Calculated properties

| compound | space group | case | method | result | expt. |
|---|---|---|---|---|---|
| HfZrSe3Te | P21/m | - | PBE+D3(BJ) | lattice parameter a 9.030 Å; cell parameter along the b axis 3.754 Å; unit cell dimension c 9.035 Å; mass density 6.885 g/cm3; mean distance to the closest neighbouring atom 2.697 Å; angle between the a and c axes of the conventional cell 92.63 degrees | - |
| lead sulphide (PbS) | I4/mmm | Sb on the Pb site, doped with 12.5% antimony and biaxially strained by -0.5% in the (001) plane | PBE | lattice parameter a 4.228 Å; unit cell dimension c 6.024 Å; average of the 6 shortest interatomic distances from the doping site 2.912 Å; lattice volume change on a per-atom basis 0.139 % | - |
| BiSbTe3 | R3m | - | r2SCAN+D3(BJ) | lattice parameter a 4.337 Å; unit cell dimension c 31.13 Å; mass density 7.009 g/cm3; mean distance to the closest neighbouring atom 3.059 Å; mean interlayer d-spacing 10.38 Å | - |
| MgZn5O6 | P3m1 | - | r2SCAN | lattice parameter a 3.246 Å; unit cell dimension c 15.60 Å | - |
| Ge4Si3C3 | Cm | Sb substituting for Ge (site 3 of 4), 1 in 12 | PBEsol | lattice parameter a 6.021 Å; cell parameter along the b axis 3.477 Å; unit cell dimension c 14.86 Å; average of the 4 shortest interatomic distances from the doping site 2.359 Å; lattice volume change on a per-atom basis 4.849 % | - |
| beta-NaFeO2-type magnesium silicon nitride | - | - | PBEsol | lattice parameter a 5.276 Å; cell parameter along the b axis 6.470 Å; unit cell dimension c 4.994 Å | a = 5.282, b = 6.459, c = 4.986 Å (293 K, powder XRD, on the paper's own axes) |
| YAl7N8 | Cmmm | C on the N site (site 2 of 3), 6.25% C doping | PBEsol | lattice parameter a 5.905 Å; cell parameter along the b axis 8.361 Å; unit cell dimension c 5.974 Å; average of the 6 shortest interatomic distances from the doping site 2.136 Å; lattice volume change on a per-atom basis 0.953 % | - |
| ilmenite-type zinc tin trioxide | - | Sb on the Sn site, substituted fraction x = 1/8 | PBE | lattice parameter a 5.396 Å; unit cell dimension c 14.34 Å; average of the 6 shortest interatomic distances from the doping site 2.053 Å; lattice volume change on a per-atom basis 1.007 % | - |
| Y2CN3Br | Cmmm | - | PBE | lattice parameter a 9.271 Å; cell parameter along the b axis 13.17 Å; unit cell dimension c 3.747 Å | - |
| PtPBr | P3m1 | C on the P site, substituted fraction x = 1/9 | r2SCAN+D3(BJ) | lattice parameter a 3.470 Å; unit cell dimension c 6.145 Å; average of the 3 shortest interatomic distances from the doping site 2.026 Å; lattice volume change on a per-atom basis -2.119 % | - |
| HfTa2Nb2C5 | Cm | - | PBEsol | lattice parameter a 9.999 Å; cell parameter along the b axis 4.476 Å; unit cell dimension c 7.070 Å | - |
| perovskite YTiO3 | - | - | LDA | lattice parameter a 5.595 Å; cell parameter along the b axis 7.507 Å; unit cell dimension c 5.204 Å; mass density 5.614 g/cm3; mean distance to the closest neighbouring atom 2.034 Å; shortest interatomic distance 1.972 Å | a = 5.679 Å (293 K, diffraction, on the paper's own axes) |